Compound	Symmetry	Method	V/N [Å³/atom]	measured
CdNa₂Pb	P6₃/mmc	r²SCAN	29	CdNa2Pb (F-43m): volume 25.22 Å³/atom (diffraction)
FeSi₃Zr	Cmmm	PBE	15	-
Ta4B15	P-6m2	r²SCAN	8	-
beta-lithium metaaluminate	-	r²SCAN+rVV10	10	LiAlO2 (P41212): volume 10.52 Å³/atom (diffraction)
iron monoaluminide	P4/mmm	r²SCAN	13	FeAl (Pm-3m): volume 12.32 Å³/atom (diffraction)
CuGd₂O₅Rb	P4/mbm	PBE	14	-
PaPt₂Y	Pmmn	PBEsol	22	-
LiSe₂Y	P6₃mc	r²SCAN+rVV10	25	-
BiPd₄Te₃	P6̄m2	r²SCAN	22	-
TiCoAs	Pnma	r²SCAN+rVV10	13	-
Cs₃P₇	R3	r²SCAN+rVV10	35	-
Hf8Fe11Co4Zn	C2/m	r²SCAN	14	-
BaBe₂P₂	P3̄m1	r²SCAN	19	-
Rh₅Sb₅Ta₄	I4̄	r²SCAN	21	-
grumiplucite (Bi₂HgS₄)	-	r²SCAN+rVV10	25	volume 25.32 Å³/atom (diffraction)
Br₇Cl₄Cu₄Rb₄	P4/mmm	r²SCAN+rVV10	26	-